Compound  Symmetry  System  Functional  Remark  Result  experimental value
PuIn₃  P4/mmm  -  r2SCAN+SOC  not the ground state  near-Fermi-level density of states (DOS, window half-width ≈ 0.4 eV) 0.948 states/eV per atom; maximum spin magnetic moment on a single atom 5.061 μB; maximum absolute m_orb over all atomic sites 1.782 μB  -
TbMn₄Au  F-43m  -  DFT (PBEsol)  not the ground state  ΔEf 0.15 eV/atom  -
zircon-type ytterbium arsenate  -  -1.5% uniaxial strain along [001]  HSE12  4f levels left out  calculated E_gap 6.64 eV  -
MnNi₂  C2/m  +2.25% uniaxial strain along [010]  r2SCAN meta-GGA  -  magnetization M 0.00 μB/atom  -
Ta₂ZrS₂Se₄  P3m1  -  HSE06+D3(BJ)  -  near-Fermi-level density of states (DOS, window half-width ≈ 0.2 eV) 0.400 states/eV per atom  -
TiSiC₂  P6₃mc  -0.75% uniaxial strain along [11-20]  r2SCAN meta-GGA  -  E_strain 0.649 meV atom⁻¹; tension-positive uniaxial stress -2.313 GPa  -
AgGaSeSO₈  Cm  -  r2SCAN meta-GGA  -  atomic volume 12.8 Å3/atom  -
CsCl-type cobalt monosilicide  Pm-3m  -  WC  -  atomic volume 10.6 Å3/atom  -
Ga₂CrTeO₈  Cmmm  -  LDA+SOC  -  magnetization M 0.17 μB/atom  -
ordered Sc₁.₅Ga₀.₅N  P6₃/mmc  -  DFT (PBEsol)  -  near-Fermi-level density of states (DOS, window half-width ≈ 0.4 eV) 0.335 states/eV per atom  -
BaSr3O8  Fmmm  -1% uniaxial strain along [001]  GW (G0W0@r2SCAN)  -  calculated minimum direct band gap 5.040 eV  -
TiIr₅  F-43m  on the lattice of TiCo5  HSEsol  -  calculated E_gap 0.00 eV  -
ScNiO₃  Pnma  spins alternating (010) planes  DFT (PBEsol)  -  maximum spin magnetic moment on a single atom 0.550 μB; energy with respect to the ferromagnetically initialized state 9.89 meV per Ni atom  -
Ga₂SeTe₂  Imm2  +2.25% uniaxial strain along [100]  DFT (PBEsol)  -  calculated E_gap 0.91 eV  unstrained Ga2SeTe2 (defect zincblende, vacancies without long-range order, F-43m): band gap 1.27 eV (optical transmission and reflectance)
Sc₄ZnAuAg₆  I4mm  -  HSE06 hybrid DFT  -  calculated E_gap 0.00 eV  -
NbMo  Cmmm  -  PET-OMAD-S (machine-learned potential)  -  atomic volume 16.3 Å3/atom  -
Nb₂W₂S₇Te  P3m1  -  HSE06+D3(BJ)  doubtful: it includes the strain energy of another functional's geometry  ΔEf -0.96 eV/atom  -
CrB-type ScSi  Cmcm  +1% biaxial strain in the (100) plane  DFT (PBEsol)  -  calculated E_gap 0.00 eV  unstrained ScSi (Cmcm): band gap 0 eV (metallic, no gap)
zinc telluride (ZnTe)  P6₃/mmc  started as Cmcm  DFT (PBEsol)  -  ρ 5.752 g/cm³; average nearest-neighbor distance ⟨dNN⟩ 2.581 angstrom; lattice parameter a 4.471 angstrom; unit-cell parameter c 6.437 angstrom; minimum Zn–neighbor distance d_min 2.581 angstrom  ZnTe (F-43m): density 5.636 g/cm³ (300 K)
PdNi₂InSb  P3m1  +3% biaxial strain in the (0001) plane, other dimensions held  HISS+SOC  -  near-Fermi-level density of states (DOS, window half-width ≈ 0.2 eV) 0.377 states/eV per atom; E_strain 29.84 meV atom⁻¹; average in-plane normal stress (+ tensile, − compressive) 9.084 GPa  -
Sn₄C₂TeSe  P-6m2  at 6 GPa  PBEsol+D3(BJ)  doubtful  near-Fermi-level density of states (DOS, window half-width ≈ 0.2 eV) 0.382 states/eV per atom  -
VMo₈  I4/mmm  -  DFT-LDA  -  near-Fermi-level density of states (DOS, window half-width ≈ 0.2 eV) 0.556 states/eV per atom  -
LiBaBi  P6₃/mmc  -  PET-OMat-S (machine-learned potential)  -  atomic volume 34.1 Å3/atom  -
Nb3Cr2  P4/mmm  -  DFT (PBEsol)  -  calculated E_gap 0.00 eV  -